At the DFT (PBE) level, tetragonal perovskite PbTiO3 shows an average volume per atom of 14.1 Å³ per atom. In the lab, it shows a volume of 12.62 Å³/atom (298 K, diffraction).
According to HSE06 hybrid DFT, HgSb2O6 (P-31m) has a magnetization M of 0.00 μ_B/atom.
According to an optimally tuned hybrid with spin-orbit coupling, CsSrBr2Cl (Cmcm) has a theoretical band gap of 7.95 eV.
At the r2SCAN meta-GGA level, CaMn3O6 (No. 148) shows a ρ of 4.65 g/cm3, a decomposition energy (negative if stable) of 56 meV atom⁻¹ and a cohesive energy per atom of 5.20 eV atom⁻¹.
At the r²SCAN+U level, Cs7Co2O6(O2)2 (No. 8) shows a ρ of 4.57 g/cm3.
At the r²SCAN+U fit to orders, mean field level, NaFeO2 (Pna21) (transition: Néel) shows a T_N^MF (total-energy mapping) of 1138 K.
According to r2SCAN meta-GGA, Cs2NaCu3F12 (No. 5) has a magnetization M of 0.00 μ_B/atom.
According to r²SCAN+rVV10, Al2CrS4 (No. 132) has a magnetization M of 0.00 μ_B/atom.
According to r²SCAN+U, K13Fe4O17 (No. 82) has an average volume per atom of 19.1 Å³ per atom.
At the r2SCAN meta-GGA level, Li3OsO4 (No. 14) shows a ΔH_f of -1.75 eV atom⁻¹.
According to the RPA on the volume (on PBEsol's orbitals), Na2ZnAl2O5 (No. 12) has a volume in the random-phase approximation of 9.61 Å³ per atom.
At the r2SCAN meta-GGA level, ZrTcS2Br2 (No. 44) shows an average volume per atom of 22.9 Å³ per atom.